Formula	Symmetry	experiment	Functional	Remark	Lattice parameter a [Å]
Ba2CoReO6	Fm-3m	a = 8.078 Å	DFT (r2SCAN)	not the ground state	8.072